DFT results

CdTeMoO6 (space group P-421m), sheet, 1 layer / r²SCAN+D3(BJ) / average distance from each atom to its closest neighbor 1.863 angstrom / out-of-plane distance between the outermost atoms 7.809 angstrom / unit-cell parameter a 5.259 angstrom
InGaSSe (space group R3m), sheet, 3 layers / PBE0@PBE / theoretical band gap E_g 2.16 eV
SrHfO3 (space group Pnma) / r2SCAN / theoretical largest eigenvalue gap in the neighborhood of the Fermi level 4.821 eV / theoretical energy of the lowest unoccupied state relative to the highest occupied state 4.821 eV [measured: SrHfO3 (Pnma): band gap = 6.1 eV (film, spectroscopic ellipsometry)]
GaAl5P3As3 (space group P3m1), neutral As-on-P antisite (site 3 of 3), 48-atom cell, from the pure elements / PET-MAD-S 1.6 (machine-learned potential) / energy of formation 0.24 eV
SnSiGe4C6 (space group Cm) / PBEsol / E_f 0.39 eV/atom
HfSeTe (space group P-3m1), atomically thin sheet, 4-layer slab / PBE / work function 4.74 eV
Hf2CN (space group R-3m), (10-10) surface plane, 4.6 Å thick layer / LDA / average distance from each atom to its closest neighbor 2.076 angstrom / geometric slab thickness excluding atomic radii 4.617 angstrom / minimum nearest-neighbour distance 1.974 angstrom
Ba2PCl (space group R-3m), (11-20) surface plane, 4.6 Å thick layer / PBEsol / valence band maximum below the vacuum level 2.94 eV
NaCrSe2, (11-20) film, about 8 Å thick (on the ordered crystal's own axes) / PBE / highest spin moment of any atom 2.876 μB
Nd2AlGaO6 (space group R-3) / MACE-MPA-0 (machine-learned potential) / cell volume per atom 11.3 Å³/atom
MnP-type NiSi (space group Pnma), Fe_Ni defect, x_Fe = 25% / PBEsol / density of electronic states g(E) within roughly 0.4 eV on either side of the Fermi level 0.322 states/eV per atom / spin polarization around the Fermi energy 4.67 % / cell spin magnetic moment 0.447 μB / highest spin moment of any atom 0.528 μB
YAlO3 (space group P3m1), (11-20) surface plane, 8.3 Å thick layer / PBEsol / E_vac − E_CBM 1.94 eV
SnGe3Si2N8 (space group Pm), Ga_Si defect (site 1 of 2), sublattice concentration 1/4 / rSCAN / highest spin moment of any atom 0.242 μB
InAlAsSb (space group R3m), neutral Al-on-Sb antisite, 28-atom cell, from the pure elements / PBE+D3(BJ) (remark: doubtful: it includes the strain energy of another functional's geometry) / energy of formation 2.55 eV
Sn2GeS2Se4 (space group Cm) / PET-MAD-S 1.6+D3(BJ) (machine-learned potential) / lowest zone-centre optic mode frequency (negative when imaginary) 50.99 cm^-1
GeSi3C3Sn (space group Pm), B substituting for C (site 1 of 6), 16.7% B / r2SCAN / unit-cell parameter a 6.006 angstrom / b-axis lattice constant 3.324 angstrom / lattice constant c 11.42 angstrom / average distance from the dopant site to its 4 nearest neighbors 2.007 angstrom / relative change in volume per atom 1.677 %
CuNiCo (space group Imm2), (100) surface plane, 4.9 Å thick layer / PBEsol / net magnetization 0.82 μ_B/atom
Mo2W (space group P-3m1) / MACE-MPA-0 (machine-learned potential) / cell volume per atom 15.8 Å³/atom
ordered InP0.5Sb0.5 (space group P3m1), In_Sb^0 defect (site 2 of 2), 32-atom cell, μ_i = μ_i(pure element) / PW91 (remark: doubtful: it includes the strain energy of another functional's geometry) / energy of formation 0.90 eV
Co2B (space group I4/mcm) / LDA / density of electronic states g(E) within roughly 0.2 eV on either side of the Fermi level 1.133 states/eV per atom / spin polarization around the Fermi energy -48.59 % / highest spin moment of any atom 0.799 μB [measured: ordered moment = 0.81 μB (single crystal, for Co, magnetometry)]
W2Nb2S3Se5 (space group P3m1), Se_S^0 defect (site 3 of 3), 36 atoms/cell / rev-vdW-DF2 (remark: doubtful) / density of electronic states g(E) within roughly 0.4 eV on either side of the Fermi level 0.373 states/eV per atom
Ta4NbC5 (space group R-3m), B substituting for C (site 2 of 3), 20% B / WC / density of electronic states g(E) within roughly 0.4 eV on either side of the Fermi level 0.326 states/eV per atom
Ni2Fe2AsP (space group R-3m), (11-20) surface plane, 7.4 Å thick layer / PW91 / theoretical band gap E_g 0.00 eV
BiKS2 (space group R-3m), (11-20) surface plane, 8.3 Å thick layer / GLLB-SC / theoretical band gap E_g 3.75 eV [measured: BiKS2 (R-3m): optical gap = 1.55 eV (at room temperature, by diffuse reflectance, on a powder)]